With PBE+D3, we obtain for In9Ga3Se6TeS5 in P31m an electron effective mass m* of 0.11 m_e.

Calculations on Al2InB3SbAs5 in Cm with DFT-r2SCAN yield an electron effective mass m* of 0.13 m_e.

Calculations on a 2D form of ε-gallium telluride in P-6m2 (1 layer) with HSE06@PBE yield an ionisation energy of 5.62 eV. As measured, GaTe (C2/m) has an ionisation energy of 4.95 eV.

Calculations on ordered W0.5Mo0.5S1.5Te0.5 in P3m1 with HSE06@PBE yield a theoretical largest gap near E_F of 0.991 eV and a theoretical electronic gap between occupied and empty levels of 0.991 eV.

With DFT-PBE, we obtain for the ordered Ga0.5Al0.5Sb (11-20) surface in R3m (6.6 Å film) an electron affinity of 4.65 eV.

With DFT (LDA), we obtain for the Ge(i)^× defect in Ge2InSbSe5 in P3m1 (36-atom cell, from the pure elements) (remark: doubtful: it includes the strain energy of another functional's geometry) an E_f of 0.06 eV.

Calculations on the Zn(Ni) defect (site 1 of 2) in InSbNi2O6 in R3 (25% Zn) with r²SCAN+rVV10 (remark: not the ground state) yield a total magnetization of the cell of 6 μ_B and a largest local magnetic moment (spin contribution) of 1.679 μ_B.

Calculations on WTiS4 in Imma with DFT-r2SCAN yield a theoretical band gap of 0.00 eV.

With DFT-PBEsol, we obtain for ZrPtSi in F-43m a lattice parameter a of 6.072 angstrom, a density ρ of 9.330 g/cc, a mean NN distance of 2.629 angstrom and a shortest interatomic distance of 2.629 angstrom.

With DFT-PBE, we obtain for a 2D form of ordered BiSbSe0.5S0.5Te2 an alloy formation energy referenced to the corresponding BiSbSeTe2 and BiSbSTe2 sheets of -2.239 meV/atom.

With DFT (LDA), we obtain for C40 niobium disilicide in P6422 (remark: doubtful: it includes the strain energy of another functional's geometry) a formation energy from the elements of -0.64 eV/atom. Experiment gives it a formation enthalpy of -161 kJ/mol, or -0.557 eV per atom (give or take 0.017, at 298 K).

Calculations on the Ti(Sc) defect (6-fold site) in Sc2ZnO4 in R3m (1 in 8) with DFT-PBEsol yield a lattice parameter a of 3.347 angstrom, a c-axis lattice parameter of 25.95 angstrom, an average of the 6 shortest interatomic distances from the doping site of 2.089 angstrom and a relative change in mean atomic volume of -0.861 %.

With PET-OMat-S (machine-learned potential), we obtain for TaZrTe3S in Pm (remark: doubtful: it includes the strain energy of another functional's geometry) a formation energy referenced to the P2/m phases of TaZrS4 and TaZrTe4 of 17.23 meV/atom.

Calculations on the LaScSi (1 0 0) surface in I4/mmm (4.3 Å film) with DFT-PBE yield a DOS near E_F (about ±0.2 eV) of 1.267 states/eV per atom.

Calculations on the PtNiSi2 (1 1 0) surface in P4mm (4.6 Å film) with WC yield a work function Φ of 4.88 eV.

With PET-OMAD-S (machine-learned potential), we obtain for InGa2AlAs3N in Cm a formation energy from the elements of -0.27 eV/atom.

Calculations on the Va(Li)^× defect (site 2 of 2) in Li2NbBiO6 in R3 (40-atom cell, from the pure elements) with vdW-DF (remark: doubtful: it includes the strain energy of another functional's geometry) yield an E_f of 5.71 eV.

Calculations on CdZnTe2 in R3m with DFT-PBEsol yield an atomic volume of 31.0 Å³ per atom.

Calculations on the I(i)^× defect in NaI (sodium iodide) in Fm-3m (32-atom cell) with mBJ yield a total magnetization of the cell of 1 μ_B and a largest local magnetic moment (spin contribution) of 0.350 μ_B.

With LAK, we obtain for the (110) surface of zinc-blende ZnS in F-43m (11.6 Å film) a theoretical minimum direct energy gap of 3.251 eV. In the lab, bulk ZnS (sphalerite, F-43m) shows a band gap of 3.6 eV (at Γ).

With r²SCAN+rVV10, we obtain for the AlB2-type ThAl2 (11-20) surface (11.0 Å film) a DOS near E_F (about ±0.2 eV) of 0.571 states/eV per atom.

With GLLB-SC, we obtain for the (1 1 0) facet of TiS2 (titanium disulfide) in I-42d (9.5 Å film) a theoretical band gap of 2.26 eV. In experiments on bulk TiS2 (1T, P-3m1), the band gap is 0.17 eV.

With vdW-DF-cx, we obtain for the Va(Sn)^× defect in ordered Sn0.125Ge0.875 in P-43m (32-atom cell, Ge-rich) (remark: doubtful: it includes the strain energy of another functional's geometry) an E_f of 2.49 eV.

With MACE-MPA-0 (machine-learned potential), we obtain for Te substituting for P in MoP in P3m1 (1 in 18) a ΔE_sub of 2.66 eV.